Simulation summary

triclinic CF5NS2 (P-1, triclinic), at 4 GPa by HSE06+D3(BJ) -> volume per atom 12.4 Å^3/atom [measured: CF5NS2 (P-1) at ambient pressure: volume = 15.72 Å³/atom (diffraction)]
tetragonal Rb2ZnGeSe4 (I-42m, tetragonal), -3% (100) biaxial strain, out-of-plane dimension fixed by DD-RSH-CAM -> calculated band gap 3.26 eV